At the PBE level, TaCd3 in I4/mmm (under 8 GPa pressure) shows a V/N of 18.8 Å3/atom. At the r2SCAN level, Al2InAs3 in P3m1 (uniaxial [0001] strain of +2.4%) shows a V/N of 25.0 Å3/atom. According to MACE-MPA-0 (machine-learned potential), MnSe2 (manganese diselenide) in Pa-3 has a V/N of 18.9 Å3/atom. Measurements on ScF3 (Pm-3m) find a volume of 16.15 Å³/atom (300 K, diffraction). According to PBEsol, ScF3 (scandium fluoride) in P-3m1 (remark: doubtful) has a V/N of 11.9 Å3/atom. At the SevenNet-0 (machine-learned potential) level, Mn2YO4 in C2/c (+1% isotropic strain within the (001) plane) (remark: not the ground state) shows a V/N of 13.5 Å3/atom. At the PET-OMat-S (machine-learned potential) level, GeSi7 in P-43m (-1.5% isotropic strain within the (001) plane) shows a V/N of 20.4 Å3/atom. At the PBE level, Ni8PdPtFe2 in P2/m (+1% isotropic strain within the (001) plane) shows a V/N of 12.0 Å3/atom. According to PBE, AlGa2InO6 in Cm (-1% isotropic strain within the (010) plane) has a V/N of 11.5 Å3/atom. According to SevenNet-0 (machine-learned potential), CrB-type ZrCu has a V/N of 17.6 Å3/atom. According to rev-vdW-DF2, CuScH2F2 in R3m has a V/N of 12.3 Å3/atom. In the lab, unstrained FeNi3 (Pm-3m) shows a volume of 11.14 Å³/atom (diffraction). According to EAM (force field), FeNi3 in Pmmn (+2% isotropic strain within the (001) plane) has a V/N of 10.8 Å3/atom. At the PBE level, KLiNb2O6 in R3 shows a V/N of 13.0 Å3/atom. At the PET-OMat-S (machine-learned potential) level, Nb5ZrN6 in R32 (under 3 GPa pressure) shows a V/N of 11.0 Å3/atom. According to r2SCAN, Ba8Sb4OH2 in I4/mmm has a V/N of 34.4 Å3/atom. According to GFN1-xTB (tight binding), SnSi3 in R3m (+3% isotropic strain within the (0001) plane) has a V/N of 25.2 Å3/atom. At the MACE-MPA-0 (machine-learned potential) level, CrB-type yttrium monosilicide (+2.4% isotropic strain within the (100) plane) shows a V/N of 22.5 Å3/atom. Experimentally, Pt5Nd (P6/mmm) has a volume of 18.12 Å³/atom (diffraction). At the PET-OMat-S (machine-learned potential) level, Pt5Nd in P6/mmm shows a V/N of 18.7 Å3/atom. In experiments on unstrained BaTiO3 (P4mm), the volume is 12.85 Å³/atom (diffraction). At the LDA level, tetragonal perovskite barium titanate (uniaxial [100] strain of +1%) shows a V/N of 12.4 Å3/atom. According to PET-MAD-S 1.6 (machine-learned potential), Al2In in Cmcm has a V/N of 20.0 Å3/atom. At the Tersoff (force field) level, SiGe in Imm2 shows a V/N of 22.7 Å3/atom. At the PBEsol level, Al2AsSb in P3m1 (-1% isotropic strain within the (0001) plane) shows a V/N of 25.6 Å3/atom. At the PET-OMat-S+D3(BJ) (machine-learned potential) level, Ga2In2P3As in R3m (+1.5% isotropic strain within the (0001) plane) shows a V/N of 24.1 Å3/atom. At the PBEsol level, Ga4As3Sb in R3m (-2.4% isotropic strain within the (0001) plane) shows a V/N of 23.3 Å3/atom. According to MACE-MPA-0 (machine-learned potential), ZrTiSi2O8 in I-4m2 has a V/N of 10.7 Å3/atom.